Computed values

Crystal & Space group & System & experimental value & Theory & Remark & Result \\
\hline
YLuO₃ & P3m1 & - & - & DFT (PBEsol) & - & elastic constant C13 106.1 GPa; elastic constant C33 192.2 GPa; elastic constant C44 91.64 GPa; Poisson's ratio (Hill average) 0.357; longitudinal speed of sound in a polycrystal 5.274 km/s; transverse speed of sound in a polycrystal 2.486 km/s \\
SiGe & P-6m2 & -1.6% uniaxial strain along [11-20] & - & DFT (PBE) & - & lowest optical phonon at the zone centre (negative if imaginary) 52.05 cm⁻¹ \\
PdCo5 & P-6m2 & - & - & EAM (force field) & - & shear modulus (Hill average) 57.98 GPa; Young's modulus (Hill average) 157.2 GPa; elastic constant C11 257.2 GPa; elastic constant C12 158.6 GPa; elastic constant C13 124.5 GPa; elastic constant C33 304.0 GPa \\
Ba₂ZrSnO₆ & P4/mmm & - & - & SCAN & doubtful: it includes the strain energy of another functional's geometry & formation energy -3.08 eV/atom \\
Hf₃VCN₃ & Amm2 & keeping the Ti₃VCN₃ lattice & - & SCAN & - & density of states within about 0.2 eV of the Fermi level 0.325 states/eV per atom \\
L12 TaCo3 & Pm-3m & -0.75% biaxial strain in the (110) plane & unstrained TaCo3 (Pm-3m): volume 12.36 Å³/atom (diffraction) & DFT (PBEsol) & - & volume 11.5 Å³/atom \\
Fe₃CoPdNi & Amm2 & uniaxial [001] strain of +1.5%, laterally clamped & - & DFT (PBEsol) & - & density of states within about 0.2 eV of the Fermi level 0.857 states/eV per atom; spin polarisation near the Fermi level -58.86 %; largest spin moment on one atom 2.791 μB; energy relative to the unstrained cell 2.178 meV/atom; uniaxial stress, positive in tension 3.803 GPa \\
LaIrGe₃ & I4mm & under 4 GPa pressure & LaIrGe3 (I4mm) at ambient pressure: band gap 0 eV (a metal, no gap) & r2SCAN meta-GGA & - & calculated band gap 0.00 eV \\